DFT results

Compound  Space group  System  Theory  Volume [Å³/atom]  lab value
Ag  Fm3̄m  -  PBE  18  volume 16.87 Å³/atom (diffraction)
body-centered cubic Sr  -  -  CHGNet 0.3.0 (machine-learned potential)  54  Sr (Fm-3m): volume 56.32 Å³/atom (diffraction)
9R Li  R3̄m  -  PBEsol  20  volume 21.06 Å³/atom (20 K, diffraction)
chalcopyrite AlGaN₂  -  -  LDA  11  -
Rb₄ICl₃  Pm3̄m  -  PET-OMAD-S (machine-learned potential)  39  -
antifluorite Li₂Se  Fm3̄m  -  PBEsol  18  volume 18.05 Å³/atom (diffraction)
B₂AsSb  R3m  under 4 GPa  PBEsol  15  -
famatinite Cu3SbS4  I-42m  at 4 GPa  PBE  19  Cu3SbS4 (I-42m) at ambient pressure: volume 19.49 Å³/atom (diffraction)
O3-NaCoO2  R-3m  at 7.5 GPa  PBEsol  9  -
zinc-blende GaAs  -  uniaxially strained by +2.4% along [110]  vdW-DF-cx  23  unstrained GaAs (F-43m): volume 22.59 Å³/atom (diffraction)
Hf₂TaC₂N  P3̄m1  -  SevenNet-l3i5 (machine-learned potential)  12  -
rutile-type OsO₂  -  -  LDA  10  volume 10.75 Å³/atom (diffraction)